B2 ScAg (Pm-3m) / PBEsol / bulk resistivity at room temperature: 22.1 μΩ-cm
WC-type molybdenum monophosphide, -0.8% uniaxial strain parallel to [0001] / PBEsol / bulk resistivity at room temperature: 10.0 μΩ-cm
cubic columbium carbide / PBEsol / bulk resistivity at room temperature: 17.9 μΩ-cm [experiment: resistivity = 19 μΩ cm]
SrZn5 (#191) / r2SCAN / bulk resistivity at room temperature: 15.1 μΩ-cm
fcc hafnium metal / PBEsol / bulk resistivity at room temperature: 28.0 μΩ-cm [experiment: Hf (hcp, P63/mmc): resistivity = 30 μΩ cm (293 K)]
NaCl-type scandium monoselenide / PBEsol (remark: doubtful) / bulk resistivity at room temperature: 49.6 μΩ-cm
Ni2Ga3 (#164), +2% biaxial strain parallel to (0001), zero out-of-plane strain / PBEsol / bulk resistivity at room temperature: 8.6 μΩ-cm
IrCuAl2 (P4/mmm) / PBEsol / bulk resistivity at room temperature: 11.6 μΩ-cm
α-elemental magnesium, (0001) in-plane biaxial strain of -3% / r2SCAN / bulk resistivity at room temperature: 3.9 μΩ-cm [experiment: unstrained Mg (hcp, P63/mmc): resistivity = 4.4 μΩ cm]
NaAg2 (#227) / r2SCAN / bulk resistivity at room temperature: 6.0 μΩ-cm
TaAlRu2 (#123) / PBEsol / bulk resistivity at room temperature: 10.6 μΩ-cm
hexagonal tungsten monocarbide (#187), +3% biaxial strain parallel to (0001), zero out-of-plane strain / PBEsol / bulk resistivity at room temperature: 14.5 μΩ-cm [experiment: unstrained WC (P-6m2): resistivity = 19 μΩ cm]
fluorite-type AuGa2 / r2SCAN / bulk resistivity at room temperature: 10.3 μΩ-cm [experiment: resistivity = 12.9 μΩ cm (293 K, quoted from Jan and Pearson)]
NiCuAl (#156) / r2SCAN / bulk resistivity at room temperature: 7.8 μΩ-cm
L12 Pt3Sn (Pm-3m), at 8 GPa / PBEsol / bulk resistivity at room temperature: 43.5 μΩ-cm [experiment: Pt3Sn (Pm-3m): resistivity = 162 μΩ cm (film, 60 nm, 295 K, DC transport on a Hall bar)]
TiTaCN (#156), at the lattice parameters of ZrTaCN / PBEsol / bulk resistivity at room temperature: 41.2 μΩ-cm